Simulation summary

When monoclinic NH2TeF5 [#4] is calculated with r²SCAN+D4, the lattice energy (E_latt) is 70.3 kJ mol⁻¹. When Cr2TiO5 [C2/c] is calculated with r2SCAN meta-GGA, the ΔH_f is -2.72 eV atom⁻¹. We ran PBE linear response on cubic Fe2RhSi [#216] (transition: Curie) and found that its paramagnetic Curie temperature θ_p from linear-response theory is 1055 K, its spin-wave bandwidth (linear response) is 626 meV and its D_sw (linear response) is 509 meV Å². We ran r2SCAN meta-GGA on cubic Y6Ni8Zn15 [#225] and found that its volume is 15.8 A^3/atom. When tetragonal MgP2N4 [#82] is calculated with r2SCAN meta-GGA, the ΔH_f is -0.85 eV atom⁻¹. We ran r2SCAN meta-GGA on monoclinic Cu3Mn2O4F2 [#12] and found that its mass density is 5.33 g/cm³, its ΔE vs. competing phases is 150 meV atom⁻¹ and its E_coh per atom is 4.31 eV atom⁻¹. We ran r2SCAN meta-GGA on monoclinic NpGe2 [#15] and found that its volume is 22.1 A^3/atom. We ran r2SCAN meta-GGA on monoclinic Fe2SbO6 [#12] and found that its mass density is 5.29 g/cm³, its ΔE vs. competing phases is 108 meV atom⁻¹, its E_coh per atom is 4.65 eV atom⁻¹ and its density of states at the Fermi level is 0.12 per eV per atom. We ran r2SCAN meta-GGA on orthorhombic LuRe2OsSi2 [#38] and found that its theoretical VBM–CBM gap is 0.00 eV. We ran DD-r²SCANH on β-lithium phosphate and found that its theoretical VBM–CBM gap is 10.64 eV. Experimentally, Li3PO4 (Pnma) has an optical gap of 8.37 eV (single crystal, 78 K, optical absorption edge at K = 100 cm-1). When triclinic TaNbO2N2 [#2] is calculated with r²SCANh, the theoretical E_g^dir is 3.00 eV, the mass density is 8.71 g/cm³ and the ΔE vs. competing phases is 0 meV atom⁻¹. When rhombohedral CsLuCdS3 [#160] is calculated with HSE06 hybrid DFT, the theoretical VBM–CBM gap is 3.26 eV. We ran r²SCAN+rVV10 on trigonal rubidium telluride [#164] and found that its magnetic moment is 0.00 Bohr magnetons per atom. We ran r2SCAN meta-GGA on CsCu(BF4)F2 [Cmcm] (remark: the magnetic order is undecided) and found that its maximum local magnetic moment is 0.77 Bohr magnetons, its magnetization is 0.08 T and its energy change from FM to the most stable non-FM ordering is 0.0 meV per magnetic atom. We ran r²SCAN+U on tetragonal ZnFe4CrO8 [#119] and found that its volume is 10.8 A^3/atom. We ran DFT (PBE) on hexagonal zirconium dichloride [#194] and found that its magnetic moment is 0.00 Bohr magnetons per atom. When orthorhombic NpPd3Si2 [#74] is calculated with DFT (PBE), the magnetic moment is 0.77 Bohr magnetons per atom. We ran r²SCAN+rVV10 on monoclinic MgNiP2S6 [#12] and found that its mass density is 2.86 g/cm³, its ΔE vs. competing phases is 10 meV atom⁻¹ and its E_coh per atom is 3.89 eV atom⁻¹. When rhombohedral CsCu3NiF12 [#166] is calculated with r2SCAN meta-GGA (remark: the magnetic order is undecided), the magnetic moment is 0.01 Bohr magnetons per atom. We ran a learned potential, quasi-harmonic to first order, on a structure that the potential relaxed and DFT didn't on ZnMoO4 [Fd-3m] and found that its orientationally averaged coefficient of linear thermal expansion α at 300 K from a machine-learned interatomic potential is -1.5 ppm/K, its MLIP-predicted mean CLTE, 300 K to 1000 K is -0.6 ppm/K, its MLIP-predicted mode-averaged Gruneisen parameter at T = 300 K is -0.25, its (∂P/∂T)_V at 300 K from a machine-learned interatomic potential is -0.59 MPa/K, its α_a(300 K) from a machine-learned interatomic potential is -1.5 ppm/K and its linear thermal expansion coefficient along the b axis at 300 K from a machine-learned potential is -1.5 ppm/K. We ran DFT (PBE) on Sc3RhPt2Sn3 [P-62m] and found that its volume is 19.4 A^3/atom. When triclinic Bi2GaTe2Br5 [#2] is calculated with r²SCAN+rVV10, the volume is 32.7 A^3/atom. We ran r2SCAN meta-GGA on tetragonal thallium perrhenate [#125] and found that its ΔH_f is -1.63 eV atom⁻¹. We ran r2SCAN meta-GGA on HfPdGa [P-62m] and found that its volume is 17.1 A^3/atom. Measurements on HfPdGa (P-62c) find a volume of 16.99 Å³/atom (293 K, diffraction). We ran r2SCAN meta-GGA on rhombohedral RbEuO2 [#166] and found that its ΔH_f is -2.51 eV atom⁻¹. When SrLu2Ga2O7 [I4/mmm] is calculated with r2SCAN meta-GGA, the magnetic moment is 0.00 Bohr magnetons per atom. We ran r²SCAN+U on orthorhombic BaCoF4 [#36] and found that its magnetic moment is 0.00 Bohr magnetons per atom. When rhombohedral CaMn3O6 [#146] is calculated with r²SCAN+U, the theoretical E_g^dir is 1.32 eV. When Li3RhO3 [P1] is calculated with a learned potential, on a structure that the potential relaxed and DFT didn't, the V_MLIP (MLIP-relaxed geometry, not DFT-relaxed) is 8.66 A^3/atom, the ΔE_f with both energy and relaxation from an ML potential instead of DFT is -1.704 eV atom⁻¹ and the MLIP energy above competing phases (MLIP-relaxed structure, no DFT relaxation) is 25 meV atom⁻¹. We ran DFT (PBE) on ScCuGe [P-62m] and found that its volume is 16.4 A^3/atom. We ran r2SCAN meta-GGA on orthorhombic CBTS [#40] and found that its magnetic moment is 0.00 Bohr magnetons per atom. We ran r2SCAN meta-GGA on monoclinic Li2HfV2O5 [#12] and found that its theoretical VBM–CBM gap is 1.77 eV.